Calculated properties

| Crystal | Space group | Case | measured | Method | Remark | Result |
|---|---|---|---|---|---|---|
| Cu₂GeSe₃ | Cc | (010) surface, 11.9 Å slab | - | r2SCAN+rVV10 | doubtful: it includes the strain energy of another functional's geometry | E_surf 0.55 J/m^2 |
| Ba2SrTi3O9 | Amm2 | neutral Ti vacancy (site 1 of 3), 30-atom cell | - | DFT (PBEsol) | - | total magnetization of the cell 3.998 Bohr magnetons; largest single-site spin moment (m_max) 0.370 Bohr magnetons |
| Co₄PdPtNi₈ | P2/m | - | - | EAM (force field) | - | compression modulus 177 GPa |
| NaSi2N3 | Cm | neutral Na vacancy, 36-atom cell, from the pure elements | - | DFT (PBEsol) | doubtful: it relaxed to a cell whose proportions differ from the given one's by over 8% | energy of formation 2.97 eV |
| WMoSi₄ | C2/m | (100) surface, 7.8 Å slab | - | DFT (PBEsol) | - | E_surf 2.67 J/m^2 |
| LuInAsCl | - | neutral Cl vacancy in a sheet, supercell size: 36 atoms | - | HSE06+D4 | doubtful | electron affinity χ 2.97 eV |
| AgInTe₂ | R3m | (11-20) surface, 9.3 Å slab | - | DFT (PBE) | - | E_surf 0.16 J/m^2 |
| Cs₂PbCdBr₃Cl₃ | Pmmm | - | - | DFT (PBEsol) | - | heat of formation -1.46 eV per atom |
| WRuN | P4/nmm | C substituting for N, 12.5% C | - | DFT (PBEsol) | - | mean density of states in a window of roughly ±0.4 eV centred on E_F 0.610 states/eV per atom |
| PdPt3Ge2Si2 | Pm | - | - | PET-MAD-S 1.6 (machine-learned potential) | - | volume 15.7 Å^3/atom |
| HfTi₃O₈ | C222 | N substitutional on O (site 2 of 3), 1/24 substitution | - | DFT-LDA | doubtful | total magnetization of the cell 1 Bohr magnetons |
| alpha-alane (AlH₃) | - | (11-20) surface, 6.6 Å slab | - | r2SCAN meta-GGA | - | valence band maximum below the vacuum level 6.62 eV |
| omega-Zr | P6/mmm | (0001) surface, 5.2 Å film | Zr (α (hcp), P63/mmc): mean surface energy 1.9 J/m² | PET-MAD-S 1.6 (machine-learned potential) | - | E_surf 2.34 J/m^2 |
| epsilon-GaTe | P-6m2 | two-dimensional (2D) nanosheet, 2-layer stack | - | PBE+rVV10L | doubtful | electron affinity χ 4.00 eV |
| HfPt₃Se₄Te₄ | P3m1 | two-dimensional (2D) nanosheet, 2-layer stack | - | r2SCAN+D3(BJ) | - | mean nearest-neighbour distance 2.598 Å; vertical distance between the top and bottom atoms 8.921 Å; mean layer spacing 5.924 Å |
| In₂NAs | P3m1 | - | - | DFT (PBEsol) | - | volume 21.3 Å^3/atom |
| HfSnO₄ | I4₁md | - | - | MACE-MPA-0 (machine-learned potential) | - | volume 12.7 Å^3/atom |
| 2H-WTe₂ | - | - | - | HSE06@PBE | - | calculated E_g (direct) 1.533 eV |
| In4AlP3As2 | Cm | (010) surface, 8.3 Å film | - | DFT-LDA | - | valence band maximum below the vacuum level 5.40 eV |
| Rb₂Se₃ | Cmc2₁ | - | - | HSE06@PBE | - | calculated E_g (direct) 1.462 eV |
| PdAuCuSn2 | P3m1 | (11-20) surface, 6.7 Å film | - | r2SCAN meta-GGA | - | work function 4.49 eV |
| HfZrS₂Te₂ | Pm | - | - | optB88-vdW | - | heat of formation -1.37 eV per atom |
| Cd₂HgCl₆ | C2/m | two-dimensional (2D) nanosheet, 1-layer slab | - | PBE+D3(BJ) | - | mean nearest-neighbour distance 2.664 Å; vertical distance between the top and bottom atoms 2.966 Å; length of lattice vector a 3.867 Å; lattice parameter b 20.13 Å |
| Nb2CN | R-3m | (10-10) surface, 3.6 Å film | - | DFT (PBE) | - | mean density of states in a window of roughly ±0.2 eV centred on E_F 0.488 states/eV per atom |
| Hf₂SiGeO₈ | Immm | - | - | DFT (PBEsol) | - | mean separation ⟨d⟩ between germanium and its 6 closest neighbors 1.941 Å |
| Ga₄Se₃S | P3m1 | neutral Se vacancy (site 1 of 3), 32 atoms per supercell, pure elements as reference | - | SCAN | doubtful: it includes the strain energy of another functional's geometry | energy of formation 3.05 eV |
| W2MoSi6 | C222 | (001) surface, 19.8 Å film | - | PW91 | doubtful: it includes the strain energy of another functional's geometry | E_surf 1.90 J/m^2 |
| sillimanite (Al₂SiO₅) | - | neutral Al vacancy (4-fold site), supercell size: 32 atoms | - | DFT (PBEsol) | - | total magnetization of the cell 3 Bohr magnetons; largest single-site spin moment (m_max) 0.641 Bohr magnetons |
| GeSiO₄ | Cmmm | N substitutional on O (next to 1 Ge and 2 Si), 12.5% N-doped, +1% (001) epitaxial strain ({001} in tetragonal indexing) | - | HSE06@PBE | doubtful | calculated widest gap in the density of states around E_F 2.423 eV |
| rock-salt ZrN | Fm-3m | - | volume 11.99 Å³/atom (diffraction) | DFT (PBE) | - | volume 12.2 Å^3/atom |
| LuAl3O6 | R-3 | - | - | MACE-MPA-0 (machine-learned potential) | - | heat of formation -3.23 eV per atom |
| Mo₃TeSe₅ | - | two-dimensional (2D) nanosheet | - | PW91 | doubtful: it includes the strain energy of another functional's geometry | enthalpy of mixing from the two-dimensional end members MoTe₂ and MoSe₂ of the same structure type 5.983 meV/atom |